First-principles data

Ti4Se5 (#87)
functional: PBEsol
V/N: 18 A^3/atom

Ag2FeVS4 (#38)
functional: r2SCAN
remark: not the ground state
V/N: 21 A^3/atom

3R-WS2 (R3m), -0.8% uniaxial strain along [1-100]
functional: r²SCAN+D3(BJ)
V/N: 18 A^3/atom
measured: unstrained WS2 (R3m): volume 17.74 Å³/atom (diffraction)

CdRh2In (Fm-3m)
functional: HSE06
V/N: 16 A^3/atom

Mg2ZnHg3Se3Te3 (#8)
functional: HSE06
V/N: 30 A^3/atom

AlRhF6 (R-3)
functional: r2SCAN
V/N: 11 A^3/atom

CaCo2Si2 (#139), (001) plane strained biaxially by -2.4%
functional: r2SCAN
V/N: 14 A^3/atom

Bi4Sb2S3 (P-3m1), +0.75% biaxial strain in the (0001) plane
functional: PET-OMat-S+D3(BJ) (machine-learned potential)
V/N: 28 A^3/atom